[PBEsol+SOC] Si₃GeSn₂ [I4̄m2, tetragonal], (001)-plane biaxial strain: +3%, cell clamped out of plane: ΔE vs. the undeformed cell = 19.81 meV per atom, avg. in-plane stress (+ = tension) = 3.914 GPa
[DFT-HSE06] Ag₄SrAs₂ [R3̄m, rhombohedral]: calculated band gap = 0.0 eV
[DFT-PBEsol] alpha-WP₂, under uniaxial strain of +1.5% in the [100] direction: lowest Γ-point phonon frequency excluding acoustic modes (imaginary reported as negative) = 133.2 1/cm
[DFT-r2SCAN] TiMo₆ [R3̄m, rhombohedral]: lowest Γ-point phonon frequency excluding acoustic modes (imaginary reported as negative) = 176.5 1/cm
[DFT-PBEsol] NaTaO2 [P63/mmc]: V/N = 11 Å3/atom
[r2SCAN+D3(BJ)-ATM] spinel ZnGa₂O₄, uniaxially strained by -1.5% along [111], zero transverse strain: εs = 10; vs measured: unstrained ZnGa2O4 (Fd-3m): static permittivity = 11.3 (single crystal, capacitance)
[DFT-r2SCAN] FePt₂Ni [P4/mmm, tetragonal], +1% (001) biaxial strain: V/N = 14 Å3/atom
[DFT-PBEsol] Si₂SnGe [Cc, monoclinic], under uniaxial strain of +2% in the [001] direction: V/N = 24 Å3/atom
[DFT-PBEsol] Al2Te4Se [I4/m] (remark: doubtful): εs = 25
[rVV10] TeI₃ [Cm, monoclinic]: calculated minimum vertical band gap = 0.980 eV
[DFT-HSE06] AgLuZn [P-62m]: calculated band gap = 0.0 eV
[DFT (LDA)] NaGeP [R3m]: V/N = 21 Å3/atom
[WC] Ca₂Mg₃La [P4/mmm, tetragonal] (remark: doubtful: it includes the strain energy of another functional's geometry): E_f = -0.1 eV per atom
[SOGGA] HgAl₂ [Fm3̄m, cubic]: electronic DOS in a window of about ±0.2 eV centered on the Fermi energy = 0.269 states/eV per atom, average Fermi velocity = 10.19 10⁵ m/s
[DFT (LDA)] KCu₃SSe [P3m1, trigonal]: calculated band gap = 0.9 eV
[DFT-PBEsol] VRh₃Ga₂ [P4/mmm, tetragonal]: compression modulus = 229 GPa